At the PBEsol level, HfZrO4 [No. 11] shows a calculated Eg^dir of 4.310 eV.
According to PW91, HgGeSe2 [No. 31] has a calculated Eg^dir of 0.512 eV.
According to HSE06@PBE, a 2D sheet of WMoS2Se2 [No. 8] (number of layers: 2) has a calculated Eg^dir of 1.877 eV. Experiment gives WMoS2Se2 (alloy, P63/mmc) an optical gap of 1.74 eV (nanostructure, UV-Vis absorbance).
At the HSE06 level, the (0001) surface plane of SnO2 [No. 154] (6.3 Å slab) shows a calculated Eg^dir of 2.973 eV. Experiment gives bulk SnO2 (rutile, P42/mnm) a band gap of 3.7 eV.
At the HSE06@PBE level, CdZnCl4 [No. 12] shows a calculated Eg^dir of 5.168 eV.
At the PBE level, high-temperature LaBO3 shows a calculated Eg^dir of 4.079 eV.
At the GLLB-SC level, YCN [No. 12] shows a calculated Eg^dir of 2.250 eV.
At the PBE+D3(BJ) level, the (11-20) surface plane of CsLaNF [No. 160] (7.7 Å slab) shows a calculated Eg^dir of 0.726 eV.